Simulation summary

* Zn3S2Se [I-4m2, #119]: PET-OMat-S (machine-learned potential) average volume per atom 21 Å³ per atom
* lanthanum lead tin oxide (La2PbSnO6) [R-3, #148], +2.4% uniaxial strain parallel to [11-20]: DFT-PBE average volume per atom 17 Å³ per atom
* ordered In0.8Ga0.2P [Imm2, #44]: PET-OMat-S (machine-learned potential) average volume per atom 25 Å³ per atom
* Li2BiSbO6 [P4/m, #83]: MACE-MPA-0 (machine-learned potential) average volume per atom 12 Å³ per atom
* aluminum scandium tantalum oxide (AlScTa2O8) [P2, #3], under 12 GPa: DFT-PBEsol average volume per atom 10 Å³ per atom
* hcp Au: DFT (LDA) average volume per atom 17 Å³ per atom; vs measured: volume 17.77 Å³/atom (diffraction)
* TiPt2NiSi4 [Pm], +0.8% biaxial strain in the (010) plane: DFT-PBEsol average volume per atom 15 Å³ per atom
* Sn3SiO8 [P2/m]: PET-OMat-S (machine-learned potential) average volume per atom 11 Å³ per atom
* hafnium molybdenum nitride (HfMoN2) [P-6m2, #187]: MACE-MPA-0 (machine-learned potential) average volume per atom 12 Å³ per atom
* HfTi3Si4 [Pm], -3% uniaxial strain along [100]: PET-OMat-S (machine-learned potential) average volume per atom 15 Å³ per atom
* platinum nickel telluride (PtNiTe2) [P-3m1, #164], +0.75% uniaxial strain parallel to [1-100]: PET-OMat-S (machine-learned potential) average volume per atom 20 Å³ per atom
* ThSi2 [I41/amd]: DFT (LDA) average volume per atom 20 Å³ per atom; vs measured: volume 20.35 Å³/atom (diffraction)
* intermetallic Mg2AgCd [Fm-3m, #225]: PET-MAD-S 1.6 (machine-learned potential) average volume per atom 19 Å³ per atom
* σ-Ni2P2O7: PBE+U average volume per atom 11 Å³ per atom; vs measured: volume 10.68 Å³/atom (diffraction)
* ordered Sn0.25Ge0.75C [P3m1, #156]: GFN1-xTB (tight binding) average volume per atom 13 Å³ per atom
* tantalum tungsten rhenium phosphide (TaWReP3) [Cm, #8]: DFT-PBEsol average volume per atom 14 Å³ per atom